{"compound": "BaYCuTe3", "space_group": "Cmcm", "method": "r²SCAN", "a [Å]": 4.437, "lattice parameter b [Å]": 14.93, "cell parameter along the c axis [Å]": 11.43, "measured": "a = 4.401, b = 14.706, c = 11.287 Å (diffraction, on the paper's own axes)"}
{"compound": "Ag3Mn3VSe8", "space_group": "R-3m", "system": "neutral interstitial vanadium, vs. pure elements, 30 atoms/cell", "method": "r²SCAN+rVV10", "remark": "doubtful: it includes the strain energy of another functional's geometry", "defect formation enthalpy ΔH_f [eV]": -1.52}
{"compound": "rutile TiO2", "method": "HSE06+BSE", "index of refraction n at a wavelength of 589 nm accounting for electron-hole attraction": 2.716, "measured": "refractive index 2.616 (rutile, at 589 nm, lower of two principal indices)"}
{"compound": "ScHfZn2", "space_group": "Fm-3m", "system": "(1 1 0) slab, film thickness 9.3 Å", "method": "DFT-LDA", "D(E) averaged from about 0.2 eV below to about 0.2 eV above E_F [states/eV per atom]": 1.026}
{"compound": "CsKNaP", "space_group": "P-3m1", "system": "neutral antisite K on the Na sublattice, 32-atom supercell", "method": "r²SCAN", "mean outward relaxation of the nearest neighbours around the defect [Å]": 0.112, "largest host-atom relaxation distance [Å]": 0.112}
{"compound": "Li3Lu3SeS5", "space_group": "Cm", "method": "HSE", "mass per unit volume [g/cm3]": 5.454, "mean distance to the closest neighbouring atom [Å]": 2.663, "a [Å]": 6.675, "lattice parameter b [Å]": 11.56, "cell parameter along the c axis [Å]": 6.585, "interaxial angle β in the conventional cell [°]": 109.8}
{"compound": "Mg3Nb6O11", "space_group": "P-3m1", "system": "substitutional Sr on the Mg site (4-fold site), on 1 of 6 sublattice sites", "method": "HSE", "calculated largest gap near E_F [eV]": 1.184, "calculated electronic gap between occupied and empty levels [eV]": 1.184}
{"compound": "Nb3Mo4", "space_group": "R3m", "system": "neutral Nb vacancy (site 3 of 3), 28-atom supercell", "method": "GGA-PBEsol", "D(E) averaged from about 0.4 eV below to about 0.4 eV above E_F [states/eV per atom]": 0.715}
{"compound": "Cd4Zn3Te7", "space_group": "Imm2", "system": "neutral Zn vacancy (site 3 of 3), vs. pure elements, 28 atoms/cell", "method": "HSE", "remark": "doubtful: it includes the strain energy of another functional's geometry", "defect formation enthalpy ΔH_f [eV]": 3.29}
{"compound": "PtPd3Bi8", "space_group": "R-3", "system": "(0001) surface, 7.8 Å film", "method": "HSE", "calculated E_gap [eV]": 0.00}
{"compound": "LaSe2", "space_group": "P21/c", "system": "(0 0 1) slab, film thickness 16.8 Å", "method": "GGA-PBEsol", "electron affinity χ [eV]": 3.90}
{"compound": "CaMnCl6", "space_group": "C2", "method": "rVV10", "remark": "doubtful", "hole eff. mass (directional harmonic avg.) [m0]": 2.592}